compound  symmetry  system  functional  volume [Å³/atom]  experiment
Ti4FeS8  C2/m  at 5 GPa  GGA-PBEsol  15  Ti4FeS8 (C2/m) at ambient pressure: volume = 17.82 Å³/atom (diffraction)
orthorhombic Ba2SrTi3O9  Cmmm, #65  biaxially strained by -1% in the (001) plane  GGA-PBEsol  12  -
rhombohedral Pb4SnSe4Te  R3m, #160  -  GFN1-xTB (tight binding)  26  -
rock-salt strontium monoselenide  -  pressure: 2 GPa  SCAN  30  SrSe (Fm-3m) at ambient pressure: volume = 30.23 Å³/atom (diffraction)
orthorhombic elemental gallium  Cmce, #64  [010] axis strained uniaxially by -2%  PET-OMat-S (machine-learned potential)  20  unstrained Ga (Cmce): volume = 19.47 Å³/atom (diffraction)
trigonal tellurium  P3_121, #152  -  GGA-PBEsol  32  volume = 33.94 Å³/atom (diffraction)
otavite (cadmium(II) carbonate)  R-3c, #167  -  GGA-PBEsol  11  volume = 11.39 Å³/atom (diffraction)
orthorhombic lead zirconate titanate 50/50  Pmm2, #25  pressure: 10 GPa  GGA-PBEsol  13  -
rhombohedral diantimony tritelluride  R-3m, #166  pressure: 4 GPa  PBE+D3  30  Sb2Te3 (R-3m) at ambient pressure: volume = 31.24 Å³/atom (diffraction)
rhombohedral K2ClBr  R-3m, #166  -  r²SCAN  34  -
hexagonal LaRe3Si2  P6/mmm, #191  biaxially strained by +1% in the (0001) plane  PET-OMAD-S (machine-learned potential)  17  -
orthorhombic InAl2As3  C222, #21  [010] axis strained uniaxially by -0.8%  MACE-MPA-0+D3(BJ) (machine-learned potential)  24  -
ZnSe  P6222  -  PBE+D3(BJ)  20  ZnSe (F-43m): volume = 22.76 Å³/atom (diffraction)
monoclinic zinc hexafluorostannate  Pm, #6  -  PET-OMAD-S (machine-learned potential)  13  ZnSnF6 (R-3): volume = 13.55 Å³/atom (diffraction)
rhombohedral BaSrF2I2  R-3m, #166  -  vdW-DF-C09  29  -
orthorhombic LaBCO  Pmmm, #47  -  PET-OMat-S (machine-learned potential)  14  -
cubic Au3Cu  Pm-3m, #221  biaxially strained by +1.5% in the (001) plane  EAM (force field)  16  unstrained Au3Cu (Pm-3m): volume = 17.07 Å³/atom (diffraction)
orthorhombic Mg3ZnTe4  Cmmm, #65  [001] axis strained uniaxially by +3%  r²SCAN  26  -
palladium  -  -  LDA  14  volume = 14.75 Å³/atom (diffraction)
CsH2AsO4  P21  -  GGA-PBE  17  CsH2AsO4 (Fdd2): volume = 15.72 Å³/atom (diffraction)
tetragonal NaZnP  P4/nmm, #129  [001] axis strained uniaxially by -1.5%  PBE+D3  18  -
hexagonal WMoS4  P-6m2, #187  biaxially strained by +1% in the (0001) plane  PBE+D3(BJ)  18  -
Cd2Zn6S7Se  P3m1  +0.8% biaxial strain in the (0001) plane  PET-OMAD-S (machine-learned potential)  21  -
monoclinic In2GaAlN4  Cm, #8  biaxially strained by +2.4% in the (001) plane  GFN1-xTB (tight binding)  15  -